Simulation summary

Within r2SCAN+U, strontium ferrate(IV) (SrFeO3) (R-3m, #166) is found to have a net magnetic moment μ of 0.0 μB/atom. In the lab, SrFeO3 (Pm-3m) shows a saturation moment per atom of 0.7 μB (in a saturating field, 4 K, pulsed-field magnetization along [111]).

K2CoPdF6 (potassium cobalt palladium fluoride) (I4/m, #87) was studied in HSE06, where its average volume per atom equals 15 Å³/atom.